1. stannite Cu2HgSiTe4 (I-42m): DFT (PBE) average volume per atom 29 Å3/atom
2. Ag1 F6 K2 Tl1 (No. 225): DFT (PBEsol) average volume per atom 18 Å3/atom
3. Mo1 Te4 Zr1 (No. 187): r2SCAN+rVV10 average volume per atom 28 Å3/atom
4. 18R-ZnS (R3m), +1% uniaxial strain along [0001]: DFT (PBEsol) average volume per atom 19 Å3/atom; vs measured: unstrained ZnS (8-layer polytype, P63mc): volume 19.71 Å³/atom (diffraction)